Computed values

| Formula | Space group | Case | experiment | Theory | Remark | Result |
|---|---|---|---|---|---|---|
| MgO | R3̄m | under biaxial strain of +1% in the (0001) plane | unstrained MgO (Fm-3m): band gap = 7.77 eV (reflectance) | PBE | - | theoretical band-gap energy 3.81 eV |
| Sn₂SiGeO₈ | Pmmm | ε_[100] = +0.5%, uniaxial | - | r2SCAN+D3(BJ) | - | average electron effective mass 0.25 m0 |
| VMnP | P4/nmm | - | - | PBEsol | - | net magnetic moment μ 0.34 μ_B/atom |
| Cu₂ZrP₂ | P3̄m1 | - | - | r2SCAN | - | average DOS within approximately ±0.2 eV of the Fermi level 0.118 states/eV per atom |
| MnB₂ | P6/mmm | under biaxial strain of -1.5% in the (0001) plane | unstrained MnB2 (hexagonal, P6/mmm): a = 3.009, c = 3.037 Å, density = 5.3 g/cm³ (298 K) | PBEsol | - | unit-cell parameter a 2.942 Å; c 2.921 Å; ρ_calc 5.803 g/cm³; mean nearest-neighbor separation 1.879 Å; shortest center-to-vertex distance in the Mn coordination polyhedron 2.240 Å; longest Mn bond length in the first coordination shell 2.240 Å |
| rutile TiO₂ | - | under biaxial strain of -0.5% in the (001) plane | unstrained TiO2 (rutile, P42/mnm): electronic permittivity = 7.37 (weighted mean over directions), refractive index = 2.7 (pigment) | r2SCAN | - | lowest zone-center optical phonon frequency (negative if imaginary) 82.04 cm-1; relative permittivity εr (electronic contribution, averaged over directions) 7.017; polarization-averaged long-wavelength refractive index 2.649 |
| willemite-II Si3N4 | I-43d | -1.2% uniaxial strain along [111] | unstrained Si3N4 (amorphous): band gap = 5.0 eV (298 K) | HSE06@PBE | - | theoretical band-gap energy 5.42 eV |
| TaSbSe5 | I4mm | - | - | rSCAN | doubtful: it includes the strain energy of another functional's geometry | formation enthalpy 0.02 eV per atom |
| SrAgNiF₆ | P3̄1c | - | - | PBE+U | - | formation enthalpy -2.63 eV per atom |
| MoN₂ | P6₃/mmc | - | - | PET-OMAD-S (machine-learned potential) | - | volume per atom 9.3 Å^3/atom |
| In₂GaAlAs₄ | Cm | - | - | r2SCAN+D3(BJ) | - | average electron effective mass 0.05 m0 |
| Pb₂Si₃C₃Sn₂ | R3m | under an applied pressure of 8 GPa | - | PET-OMat-S (machine-learned potential) | - | volume per atom 17.0 Å^3/atom |